OsP4 in C2221, No. 20 by SevenNet-0 (machine-learned potential) => formation energy from the elements -0.4 eV atom⁻¹
Ti2V2CN3 in Imm2 by PBEsol (remark: without LO-TO splitting) => highest optical phonon frequency at Γ 688 cm-1
Cs2Sn2Br3Cl2I in Amm2, No. 38 by WC (remark: doubtful: it includes the strain energy of another functional's geometry) => formation energy from the elements -1.3 eV atom⁻¹
SnHg2ZnTe4 in R3m, No. 160 by r2SCAN => calculated smallest valence-to-conduction band gap at the same k-point 0.622 eV
Si2CGe in P3m1, No. 156 by HSE06 => volume per atom 15 Å³ per atom
MgZn4Se3Te2 in R3m, -1% biaxial strain in the (0001) plane by r2SCAN => volume per atom 26 Å³ per atom
Cu3AlNi2O6 in C2/m by HSE06 => formation energy from the elements -1.3 eV atom⁻¹
MoV2S6 in R-3, +2.4% uniaxial strain along [11-20], other dimensions held by LDA => density of electronic states g(E) within roughly 0.2 eV on either side of the Fermi level 0.594 states/eV per atom, energy relative to the unstrained structure 6.280 meV per atom, uniaxial tensile stress (negative in compression) 4.684 GPa
Sn2Te3 in P-3m1 by optB88-vdW => density of electronic states g(E) within roughly 0.2 eV on either side of the Fermi level 0.469 states/eV per atom
Cs2K2BeSb2 in R-3m, No. 166 by RS-DDH => calculated smallest valence-to-conduction band gap at the same k-point 1.922 eV
WSTe in R3m, No. 160, +1% (0001) biaxial strain by SevenNet-0+D3(BJ) (machine-learned potential) => volume per atom 20 Å³ per atom
TiIrCu2 in P4/nmm, No. 129 by MACE-MPA-0 (machine-learned potential) => volume per atom 14 Å³ per atom
Ca3MgO4 in Cmmm, No. 65, [001] axis strained uniaxially by -1.6% by r2SCAN+D3(BJ) => static dielectric constant 16 [expt.: Ca3MgO4 (alloy, Fm-3m): static permittivity = 10 (film, 15 nm, capacitance-voltage)]
Zr3Se4Te2 in P-3m1, No. 164 by HSE06+D3(BJ) => density of electronic states g(E) within roughly 0.2 eV on either side of the Fermi level 0.116 states/eV per atom
Ga2GeTe in I-42d, No. 122, +3% (001) biaxial strain by r2SCAN => a 6.141 angstrom, cell length c 11.63 angstrom, D_calc 5.146 g/cm^3, avg. NN distance r_NN 2.542 angstrom, distance from gallium to the closest atom in its first coordination shell 2.462 angstrom, distance from Ga to its farthest first-shell neighbor 2.782 angstrom
IrGe2 in P6/mmm by PBEsol => density of electronic states g(E) within roughly 0.2 eV on either side of the Fermi level 0.826 states/eV per atom, ΔE relative to Fm-3m 759.9 meV per atom